Computed values

Q: What does DFT (r2SCAN) give for orthorhombic lithium fluoroborate (LiBF4) (Cmcm)?
A: The energy of formation is -3.18 eV per atom.
As measured, LiBF4 (P3121) has a formation enthalpy of -1839 kJ/mol (298 K, reaction calorimetry).

Q: What does DFT (r2SCAN) give for CeHf3N4 (R-3m)?
A: The energy of formation is -1.89 eV per atom.

Task: estimate the r2SCAN+rVV10 result for tetragonal Ag2Tl3Te6 (I4/mmm).
Answer: energy of formation -0.17 eV per atom

Task: estimate the r2SCAN+rVV10 result for monoclinic Cs3BN2 (C2/c).
Answer: energy of formation -0.57 eV per atom

Task: estimate the r2SCAN+rVV10 result for monoclinic Nb4TaSb2Te2 (Cm).
Answer: energy of formation -0.41 eV per atom

Q: What does r2SCAN+rVV10 give for monoclinic V2OBr4 (C2/m)?
A: The energy of formation is -1.39 eV per atom.

Task: estimate the r2SCAN+rVV10 result for rhombohedral CuRb3S2 (R-3c).
Answer: energy of formation -1.06 eV per atom

Task: estimate the DFT (r2SCAN) result for D023 ZnCu3.
Answer: energy of formation -0.08 eV per atom
As measured, ZnCu3 (phase not stated) has a formation enthalpy of -30.1 kJ/mol (298 K).

Task: estimate the r2SCAN+rVV10 result for MoAl4 (Cm).
Answer: energy of formation -0.25 eV per atom

Task: estimate the DFT (r2SCAN) result for Zr4Ni4Pb3Bi (I-42m).
Answer: energy of formation -0.48 eV per atom

Q: What does DFT (r2SCAN) give for monoclinic Ca5Sb2As6 (C2/m)?
A: The energy of formation is -0.97 eV per atom.

Q: What does DFT (r2SCAN) give for cubic SnPtCe (F-43m)?
A: The energy of formation is -1.05 eV per atom.

Q: What does DFT (r2SCAN) give for orthorhombic LiKSeO3 (Cmc2_1)?
A: The energy of formation is -1.59 eV per atom.

Task: estimate the DFT (PBEsol) result for antiperovskite SnSm3C.
Answer: energy of formation -0.57 eV per atom

Q: What does DFT (r2SCAN) give for hexagonal Re3Nb3Si2C (P-62m)?
A: The energy of formation is -0.36 eV per atom.

Q: What does hybrid DFT (HSE06) give for double perovskite BYNO?
A: The energy of formation is -3.21 eV per atom.

Q: What does r2SCAN+rVV10 give for trigonal ordered MoTe1.5Se0.5 (P3m1)?
A: The energy of formation is -0.40 eV per atom.

Task: estimate the DFT (r2SCAN) result for tetragonal BeP2O4F4 (I-42d).
Answer: energy of formation -2.74 eV per atom

Task: estimate the DFT (r2SCAN) result for Na3AgCl4 (Pm-3m).
Answer: energy of formation -1.73 eV per atom

Q: What does DFT (r2SCAN) give for W3NiB3 (Cmcm)?
A: The energy of formation is -0.44 eV per atom.

Q: What does DFT (r2SCAN) give for cubic OsHfSi (F-43m)?
A: The energy of formation is -0.31 eV per atom.

Q: What does DFT (PBEsol) give for RuCuBe2 (P4/mmm)?
A: The energy of formation is -0.18 eV per atom.

Q: What does DFT (r2SCAN) give for hydrogen bromide phase III?
A: The energy of formation is -0.27 eV per atom.

Q: What does DFT (r2SCAN) give for orthorhombic ZnPtYb (Pnma)?
A: The energy of formation is -0.98 eV per atom.